Calculated properties

InAl₂N₃ [P3̄m1], at 6 GPa by r2SCAN -> cell volume per atom 9 Å^3/atom
RbScO₂ [P6₃/mmc], ε_[11̄00] = -1%, uniaxial by PET-OMAD-S (machine-learned potential) (remark: without LO-TO splitting) -> highest optical phonon frequency at Γ 598 cm^-1
LuAlB₂O₆ [R3̄] by PBEsol -> formation energy per atom -3.0 eV atom⁻¹
geikielite (MgTiO₃) [R3̄] by PBEsol -> bulk modulus B_0 173 GPa; vs experimental value: bulk modulus 161 GPa (single crystal, high-pressure single-crystal X-ray diffraction)
PdIn [Pm3̄m], ε_[111] = +1.5%, uniaxial by LAK -> mean density of states in a window of roughly ±0.2 eV centred on E_F 0.330 states/eV per atom, Fermi-surface average of v_F 10.79 10⁵ m/s, E(ε) − E(0) 1.172 meV atom⁻¹, uniaxial normal stress (compression negative) 1.710 GPa
antiperovskite Ba3SnO [Pm-3m] by PBEsol -> speed of sound (longitudinal, polycrystalline) 3.678 km/s, v_t (polycrystal) 2.182 km/s, Debye temperature from elastic constants 228.3 K
ordered Rb₀.₅Li₀.₅Br [Immm], ε_[100] = -0.75%, uniaxial by vdW-DF2 -> calculated direct gap E_g,dir 3.896 eV
Pd₆Au₂Zn₃Cd [I4mm] by TM -> cell volume per atom 15 Å^3/atom
YAgGa [P6₃/mmc] by PBEsol -> cell volume per atom 20 Å^3/atom
Lu₄NO₃ [Pm3̄m] by SevenNet-0 (machine-learned potential) -> cell volume per atom 13 Å^3/atom
CsBeAs [P6₃/mmc] by WC -> hole effective mass (harmonic mean over directions) 0.324 mₑ, Voigt–Reuss–Hill shear modulus 29.08 GPa, Young's modulus (Voigt–Reuss–Hill average) 70.01 GPa, E − E(C2/m) 92.14 meV atom⁻¹, Hill-averaged Poisson ratio 0.204
BaAu₂O₂ [I4₁/amd] by PBEsol -> formation energy per atom -1.1 eV atom⁻¹